Computed values

When Cd1 Ge2 I6 (P-3m1, #164) is calculated with HSE06@PBE, the computed energy gap is 2.54 eV.
We ran DFT (PBE) on Ge3 Pd3 Pt1 Si1 (Pm, #6) (+1% (001) biaxial strain) and found that its unit-cell parameter a is 5.848 Å, its lattice constant b is 3.639 Å, its c is 6.181 Å, its ρ is 9.599 g/cm^3, its average nearest-neighbor distance is 2.505 Å and its smallest first-neighbour distance of germanium is 2.527 Å.
As measured, InP (P63mc) has a band gap of 1.42 eV (nanostructure, 300 K, photoluminescence). When WZ indium(III) phosphide (biaxially strained by +2% in the (0001) plane, cell otherwise fixed) is calculated with GW (G0W0@PBE), the computed direct gap E_g,dir is 1.141 eV.
We ran r2SCAN+D3(BJ)-ATM on Ag3 Li1 O2 (R-3m, #166) and found that its m_h* (harmonic average over directions) is 0.583 m₀.
We ran SevenNet-0 (machine-learned potential) on Ge1 Se6 Si1 Sn1 (P2, #3) and found that its atomic volume is 37.6 Å³/atom.
When a 2D sheet of In4 S1 Se2 Te1 is calculated with PBE+D3(BJ), the m_h* (harmonic average over directions) is 0.284 m₀.
We ran DFT-LDA on a 2D sheet of Ge1 Hg1 Se2 (remark: doubtful) and found that its conduction band minimum below the vacuum level is 5.59 eV.
When Al1 Bi1 Ga1 N1 (Pmm2, #25) is calculated with r2SCAN meta-GGA, the atomic volume is 19.5 Å³/atom.
We ran DFT (PBE) on Ge4 Ir1 Mn6 (R-3m, #166) and found that its unit-cell parameter a is 5.158 Å and its c is 19.60 Å.
In experiments on FeF3 (R-3c), the ordered moment is 4.45 μB (rhombohedral, for Fe, neutron diffraction). We ran r2SCAN meta-GGA on rhombohedral FeF3 (R-3c) and found that its highest spin moment of any atom is 4.199 μB.
We ran DFT (PBE) on HfZr2O6 (C2) (+2.4% uniaxial strain along [100]) and found that its computed direct gap E_g,dir is 4.635 eV.
We ran DFT (PBE) on Cu2 Ga1 In1 Se4 (I-4, #82) (+1.5% (001) biaxial strain) and found that its unit-cell parameter a is 5.862 Å, its c is 11.35 Å, its ρ is 5.343 g/cm^3, its average nearest-neighbor distance is 2.480 Å, its smallest first-neighbour distance of selenium is 2.446 Å and its longest Se–neighbour distance in the first coordination sphere is 2.648 Å.
We ran DFT (PBE) on ordered Ge0.5Sn0.5O2 (Cmmm, #65) (remark: doubtful) and found that its ε_s is 14.6.
When Bi1 O4 Re1 (Cmcm, #63) is calculated with DFT-LDA, the longest Re–neighbour distance in the first coordination sphere is 2.013 Å.
Measurements on Ni1 Pt1 (P4/mmm) find a formation enthalpy of -19 kJ/mol, or -0.096 eV/atom (298 K, calorimetry). When Ni1 Pt1 (Pm-3m, #221) is calculated with revPBE (remark: doubtful: it includes the strain energy of another functional's geometry), the ΔE_f is 0.02 eV atom⁻¹.
When Cd2Zn5O7 (R3m) is calculated with DFT (PBE), the ρ is 5.785 g/cm^3, the average nearest-neighbor distance is 2.019 Å, the unit-cell parameter a is 3.353 Å, the c is 58.71 Å and the mean distance between the cadmium site and the 4 closest atoms is 2.193 Å.